Simulation summary

[OFR2] Mg2ScSb [P4/mmm]: theoretical bandgap energy = 0.00 eV
[GGA-PBEsol] Mg2CaSe2S [Imm2]: theoretical bandgap energy = 2.48 eV
[LDA] ilmenite-type SnTiO3 [R-3]: theoretical bandgap energy = 1.18 eV [measured: band gap 1.82 eV (powder, diffuse reflectance)]
[GLLB-SC] Cd3Zn2Se3STe [Cm]: theoretical bandgap energy = 1.05 eV
[r2SCAN-L] ordered ZnS0.5Se0.5 [R3m]: theoretical bandgap energy = 1.74 eV
[RS-DDH] ilmenite CdSnO3 [R-3]: theoretical bandgap energy = 3.33 eV [measured: band gap 3.07 eV (ilmenite)]
[r²SCAN] Al3GaN3As [Cm]: theoretical bandgap energy = 0.00 eV
[HISS+SOC] NbSbP2O10 [P4mm], biaxially strained by -1.6% in the (001) plane: theoretical bandgap energy = 4.69 eV
[r²SCAN] HfCuPd3Zn [R3m]: theoretical bandgap energy = 0.00 eV
[AM05] BiRh2Mn2Sb [P-4m2]: theoretical bandgap energy = 0.00 eV
[HSEsol+SOC] normal spinel zinc orthostannate, using the Zn2PbO4 cell parameters: theoretical bandgap energy = 2.20 eV
[HSE] Fe2SnGe [Immm] (remark: doubtful: it relaxed to a cell whose proportions differ from the given one's by over 8%): theoretical bandgap energy = 0.00 eV
[DD-r2SCANH] Mg3BeS2Se2 [R3m]: theoretical bandgap energy = 4.72 eV
[HSE] BaAuZnGa2 [I-4m2]: theoretical bandgap energy = 0.00 eV
[HSE] C54 titanium digermanide [Fddd], +1% (001) biaxial strain, out-of-plane dimension fixed: theoretical bandgap energy = 0.00 eV [measured: unstrained TiGe2 (Fddd): band gap 0 eV (metallic, no gap)]
[LDA] 4H-SiC [P63mc], +2.4% uniaxial strain along [11-20], other dimensions held: theoretical bandgap energy = 1.93 eV [measured: unstrained SiC (4H, P63mc): band gap 3.26 eV (below 5 K)]
[HSEsol] ScSnSbTe4 [R3m], -1% uniaxial strain along [0001]: theoretical bandgap energy = 0.58 eV
[GGA-PBEsol] SnPdNi2 [I4/mmm], using the Ni2AuSn cell parameters: theoretical bandgap energy = 0.00 eV
[rVV10] HgGeS [P3m1], -1.2% biaxial strain in the (0001) plane: theoretical bandgap energy = 0.56 eV
[HSE] AuLaO3 [R-3c], using the LaCuO3 cell parameters: theoretical bandgap energy = 0.00 eV
[SCAN0] delafossite LaCuO2 [R-3m], +3% uniaxial strain along [11-20], other dimensions held: theoretical bandgap energy = 4.72 eV
[TM] VAu3Te4 [P-43m], using the Ag3VTe4 cell parameters: theoretical bandgap energy = 0.57 eV
[r²SCAN] Cd2MgSe2Te [Cm]: theoretical bandgap energy = 1.47 eV
[HSE] AlGaP2O8 [C2]: theoretical bandgap energy = 7.00 eV
[optB88-vdW] ZrTiPbO2 [Cmcm]: theoretical bandgap energy = 0.00 eV
[HSE] Ga2ScYN4 [P4/mmm], using the YScIn2N4 cell parameters: theoretical bandgap energy = 0.00 eV
[HSE] ZnPd2Pt2 [Immm]: theoretical bandgap energy = 0.00 eV
[HSE] Cs2NaGaH6 [Fm-3m]: theoretical bandgap energy = 2.05 eV
[PBEsol+DMFT] TiPtTe3S [P3m1]: theoretical bandgap energy = 0.00 eV
[DD-RSH-CAM] ScNaAs2O7 [C2]: theoretical bandgap energy = 8.18 eV
[r2SCAN+D3(BJ)] LiAg2AsSe4 [I-4]: theoretical bandgap energy = 0.75 eV
[LDA] MgTiRhIn [F-43m], on the lattice of MgTiRhAl: theoretical bandgap energy = 0.74 eV